First-principles data

Formula	Space group	Case	Functional	Remark	Result	experiment
PbVO2H	P4/mmm, #123	-	DFT (r2SCAN)	not the ground state; without LO-TO splitting	ω_max(Γ) 1269 1/cm	-
NaLiTe	P4_2/mmc, #131	-	DFT (r2SCAN)	-	volume per atom 28.0 Å³/atom	NaLiTe (Pnma): volume = 25.07 Å³/atom (diffraction)
V5Sn	Cmmm	-	PET-MAD-S 1.6 (machine-learned potential)	-	volume per atom 14.5 Å³/atom	-
MgHgZn2S4	R3m, #160	-	r²SCAN0+SOC	-	theoretical bandgap energy 2.91 eV	-
Ge3Si5	R3m, #160	-	DFT (LDA)	-	lowest ω_opt(Γ) (< 0 if imaginary) 61.84 1/cm	-
thortveitite-type scandium pyrogermanate	C2/m, #12	-	hybrid DFT (HSE06)	-	volume per atom 12.5 Å³/atom	-
Ag2CdSiS4	I-42m, #121	-	DFT (r2SCAN)	-	theoretical density 4.513 g/cm^3; mean nearest-neighbour (NN) spacing 2.295 Å; cell length a 5.550 Å; c-axis lattice parameter 11.57 Å; average nearest-neighbor distance at the 4-coordinate Cd site 2.568 Å	-
Hf2ZrSe4Te2	P3m1, #156	-	optB88-vdW	doubtful: it includes the strain energy of another functional's geometry	formation energy from the elements -1.21 eV/atom	-
Rb3AuI2	Immm	-	LAK	doubtful: it includes the strain energy of another functional's geometry	formation energy from the elements -1.44 eV/atom	-
PdPtGe	P6_3mc, #186	-	MS1	-	volume per atom 15.6 Å³/atom	-
KAgSe	P4/nmm, #129	under +3.6% shear between [001] and [110]	DFT-PBEsol	-	E(ε) − E(0) 1.290 meV/atom; tangential stress 0.460 GPa	-
D022 TaPt3	I4/mmm, #139	-	EAM (force field)	without LO-TO splitting	ω_max(Γ) 150 1/cm	-
Mg2As2S4BrCl	Cm, #8	-	hybrid DFT (HSE06)	-	lowest ω_opt(Γ) (< 0 if imaginary) 52.62 1/cm	-
Ga4NAs2Sb	I-42m	-	DFT (r2SCAN)	-	volume per atom 20.4 Å³/atom	-
rhombohedral bismuth telluride	-	-3.6% [1-100] uniaxial strain	GFN1-xTB (tight binding)	without LO-TO splitting	ω_max(Γ) 179 1/cm	unstrained Bi2Te3 (rhombohedral, R-3m): highest zone-centre phonon = 133 cm⁻¹ (300 K, Raman)
SnGeO4	P-421m	-	DFT (r2SCAN)	-	volume per atom 10.7 Å³/atom	-
stannite Cu2ZnSiTe4	-	-	SCAN+rVV10	-	volume per atom 25.9 Å³/atom	-
Ca3SbBr3	Pm-3m, #221	-	DFT (r2SCAN)	-	harmonic mean of the directional hole effective masses 0.371 m0	-
strontium digermanide (SrGe2)	R-3m, #166	-	DFT-PBEsol	-	C13 21.99 GPa; C33 116.9 GPa; C44 38.32 GPa; direction-averaged Drude plasma frequency 2.071 eV; ωp ∥ c 2.591 eV; product of resistivity and electron mean free path, averaged over directions 61.44 10⁻¹⁶ Ω m²	-
Sc2AgZn	P4/mmm, #123	-	AM05	-	volume per atom 18.7 Å³/atom	-
TiPtNiAl	F-43m, #216	-	DFT-PBEsol	-	formation energy from the elements -0.81 eV/atom	-
GaBAs2	P-4m2, #115	at 9 GPa	PBE0-1/3	-	theoretical minimum vertical band gap 2.463 eV	-
LiRuF6	P312, #149	biaxially strained by +3% in the (11-20) plane	PBEsol+SOC	-	largest local spin magnetic moment μ_spin 2.044 Bohr magnetons; maximum on-site orbital magnetic moment (absolute value) 0.040 Bohr magnetons	-
MoW2N3	R32, #155	-	PET-MAD-S 1.6 (machine-learned potential)	-	compression modulus 325 GPa	-